crystal; space group; theory; remark; result; lab value
Sc5AlN6; C2/m; vdW-DF; doubtful: the gap is so narrow that the bands may be inverted; directional harmonic mean hole mass ⟨1/mh*⟩⁻¹ 0.367 m_0; -
LuOI; P4/nmm; GW (G0W0@PBE); doubtful; computed band gap 4.45 eV; -
trigonal Se; P3221; r2SCAN+D3(BJ); -; computed min. direct gap 1.228 eV; smallest direct gap = 1.95 eV (at an unstated temperature)
TiPtSe2Te2; P-3m1; rev-vdW-DF2; -; net magnetization 0.05 μ_B/atom; -